DFT results

Task: estimate the r²SCAN result for an Ag atom occupying a Ru lattice site (Ag_Ru) (site 11 of 11) in Rh₃Ru₁₁ [P3m1, No. 156] (dopant: Ag, 9.09%).
Answer: electronic density of states near the Fermi level (within about 0.4 eV) 0.904 states/eV per atom

Q: What does HSE give for an As atom occupying a Ge lattice site (As_Ge) (site 4 of 6) in ordered Ge₀.₇₅Si₀.₂₅ [P2₁/m, No. 11] (substituted fraction x = 1/24) (remark: doubtful: it includes the strain energy of another functional's geometry)?
A: The substitution energy is 0.6 eV.

Q: What does BEEF-vdW give for Na on a lattice site (Na_Ta) in bcc Ta (substituted fraction x = 1/32)?
A: The substitution energy is 3.6 eV.

Measurements on YNiAl3 (Pnma) find a formation enthalpy of -299 kJ/mol, or -0.6198 eV/atom (high-temperature direct synthesis calorimetry).
Q: What does HSE give for YNiAl3 [Pnma] (remark: doubtful: it includes the strain energy of another functional's geometry)?
A: The formation enthalpy is -0.7 eV atom⁻¹.

Task: estimate the HSE result for a Sc atom occupying a Hf lattice site (Sc_Hf) (14-fold site) in PtHf₂ [Fd3̄m, No. 227] (substituted fraction x = 1/16).
Answer: calculated widest gap in the density of states around EF 0.232 eV and calculated ε(lowest unoccupied) − ε(highest occupied) 0.000 eV

When undoped CdCu2SiS4 (wurtz-stannite, Pmn21) is measured, the band gap is 2.45 eV (300 K, indirect).
Q: What does r²SCAN+D3(BJ)-ATM give for a Hg atom occupying a Cd lattice site (Hg_Cd) in CdCu₂SiS₄ [I4̄2m, No. 121] (substituted fraction x = 1/5)?
A: The calculated widest gap in the density of states around EF is 1.249 eV and the calculated ε(lowest unoccupied) − ε(highest occupied) is 1.249 eV.

Task: estimate the r²SCAN result for the (110) face of CuAg₉ [P4/m, No. 83] (d_slab = 18.0 Å).
Answer: E_surf 1.2 J/m2

Task: estimate the HSE result for an Al atom occupying a Pt lattice site (Al_Pt) (12-fold site) in Pt₃SrP [C2/m, No. 12] (substituted fraction x = 1/18).
Answer: electronic density of states near the Fermi level (within about 0.4 eV) 0.289 states/eV per atom

When undoped CuScO2 (3-layer polytype, R-3m) is measured, the optical gap is 3.88 eV (powder, UV-vis absorption spectra).
Q: What does DFT-LDA give for a Hf atom occupying a Cu lattice site (Hf_Cu) in rhombohedral CuScO₂ (substituted fraction x = 1/7)?
A: The calculated widest gap in the density of states around EF is 1.062 eV and the calculated ε(lowest unoccupied) − ε(highest occupied) is 0.000 eV.

Task: estimate the HISS result for Al₂InC [P6₃/mmc, No. 194].
Answer: electronic density of states near the Fermi level (within about 0.2 eV) 0.111 states/eV per atom

Task: estimate the r²SCAN result for the (112̄0) face of TaGe₂ [P6₂22, No. 180] (d_slab = 9.1 Å) (remark: doubtful).
Answer: electronic density of states near the Fermi level (within about 0.2 eV) 0.306 states/eV per atom

Task: estimate the AM05 result for a Ta atom occupying a Mo lattice site (Ta_Mo) in gamma-MoC (substituted fraction x = 1/18) (remark: doubtful: it includes the strain energy of another functional's geometry).
Answer: substitution energy -0.1 eV

Task: estimate the GGA-PBEsol result for Mn2Rh6B [Fm-3m].
Answer: min. optical phonon freq. at Γ (imag. as negative) 99.08 cm^-1

Task: estimate the r²SCAN+D3(BJ)-ATM result for the (100) face of β-AlAgO₂ (d_slab = 8.0 Å).
Answer: valence band maximum below the vacuum level 5.5 eV

Task: estimate the HSE03 result for a Cr atom occupying a Si lattice site (Cr_Si) in HP3-SiS₂ (substituted fraction x = 1/8).
Answer: calculated ε(lowest unoccupied) − ε(highest occupied) 1.327 eV

Q: What does N12 give for a freestanding sheet of GaInSe₃ [Cmc2₁, No. 36] (layer number N = 1)?
A: The valence band maximum below the vacuum level is 5.8 eV.